DFT results

DFT-LDA predicts that S2Sc6Se2Te5 [No. 12] (1.5 GPa) has a calculated VBM–CBM gap of 0.3 eV.
EV93 gives V3Co2 [P4/mmm] a calculated VBM–CBM gap of 0.0 eV.
hybrid DFT (HSE06) gives ordered Cd0.75Mg0.125Zn0.125S0.75Se0.25 [No. 42] (biaxially strained by +3.6% in the (010) plane) a calculated VBM–CBM gap of 1.8 eV.
DFT (r2SCAN) gives Co3Ga2Ni3 [No. 47] (biaxially strained by +3.6% in the (001) plane) a calculated VBM–CBM gap of 0.0 eV.
hybrid DFT (HSE06) predicts that RuTi3Zn2 [No. 123] (uniaxial strain ε = +1% along [001]) has a calculated VBM–CBM gap of 0.0 eV.
rev-vdW-DF2 gives pentafluorophenylsilver [No. 63] (shear strain of +1.12% between the [001] and [100] directions) a calculated VBM–CBM gap of 2.8 eV.
DFT (r2SCAN) predicts that BiIn2 [No. 225] has a calculated VBM–CBM gap of 0.0 eV.
hybrid DFT (HSE06) predicts that MnNi7 [Fm-3m] (at 8 GPa) has a calculated VBM–CBM gap of 0.0 eV.
hybrid DFT (HSE06) predicts that CuLa2N3 [No. 71] has a calculated VBM–CBM gap of 0.0 eV.
HSE12 gives CoW5 [No. 65] a calculated VBM–CBM gap of 0.0 eV.
DD-PBE0 predicts that lithium oxide [No. 136] has a calculated VBM–CBM gap of 6.7 eV. As measured, Li2O (Fm-3m) has an optical gap of 6.6 eV (optical absorption).
hybrid DFT (HSE06) gives AgFPbSe [No. 129] (biaxially strained by -2% in the (001) plane) a calculated VBM–CBM gap of 2.0 eV.
DFT (r2SCAN) predicts that CaGd3Se4 [No. 65] (remark: not the ground state) has a calculated VBM–CBM gap of 0.0 eV.
DFT (r2SCAN) predicts that CoMnNbSi2 [No. 119] (remark: not the ground state) has a calculated VBM–CBM gap of 0.0 eV.
DFT (PBEsol) predicts that manganese germanium nitride [No. 194] has a calculated VBM–CBM gap of 0.0 eV. In experiments on MnGeN2 (Pna21), the band gap is 2.5 eV (powder, diffuse reflectance).
r2SCAN+D3(BJ) predicts that Al2N4SnZn [No. 6] (Pm chemical order, 62% hetero-pairs) has a calculated VBM–CBM gap of 0.7 eV.
hybrid DFT (HSE06) predicts that YNaSn2S4 [P2/m] has a calculated VBM–CBM gap of 1.4 eV.
HSE12 predicts that Ag4Hg [No. 71] has a calculated VBM–CBM gap of 0.0 eV.
DFT-LDA predicts that IrMnNiTa [No. 47] has a calculated VBM–CBM gap of 0.0 eV.
hybrid DFT (HSE06) gives Au2Al [Immm] (on the lattice of Cd2Al) a calculated VBM–CBM gap of 0.0 eV. Experiment gives unstrained Au2Al (phase not stated) a band gap of 0 eV (metallic, no gap).
RS-DDH predicts that rock-salt YN [Fm-3m] has a calculated VBM–CBM gap of 0.9 eV. When it is measured, the band gap is 1.5 eV.
DFT (r2SCAN) gives CuK7O4 [No. 44] (using the K7NaO4 cell parameters) a calculated VBM–CBM gap of 0.0 eV.
DFT (PBEsol) gives Ga2SbNAs2 [P3m1] (on the lattice of Ga2AlNAs2) a calculated VBM–CBM gap of 0.0 eV.
HSE06+D3 gives carbon dioxide [No. 166] (0.5 GPa) a calculated VBM–CBM gap of 8.4 eV.
rVV10 predicts that C4H9N7 [No. 11] has a calculated VBM–CBM gap of 4.8 eV.
CAM-B3LYP gives MgHg2S3 [Cc] (+2.4% uniaxial strain along [010]) a calculated VBM–CBM gap of 4.1 eV.
MN15-L predicts that Ca2IrO4 [No. 64] (8 GPa) has a calculated VBM–CBM gap of 0.0 eV.
rev-vdW-DF2 gives SiO2 [P21/c] (-2.25% biaxial strain in the (100) plane) a calculated VBM–CBM gap of 6.3 eV. In experiments on unstrained SiO2 (phase not stated), the band gap is 9.0 eV (300 K).
hybrid DFT (HSE06) predicts that PtS3SnTe [No. 156] (uniaxial strain ε = -0.8% along [11-20]) has a calculated VBM–CBM gap of 0.0 eV.
vdW-DF2 gives ordered Mg0.5Zn0.5Ti2Ag [No. 166] a calculated VBM–CBM gap of 0.0 eV.
DFT-LDA predicts that AgAuS2 [No. 12] (biaxially strained by +1.5% in the (010) plane) has a calculated VBM–CBM gap of 0.0 eV.
SCAN0 gives Cd3S2Se4Zn3 [No. 156] a calculated VBM–CBM gap of 2.8 eV.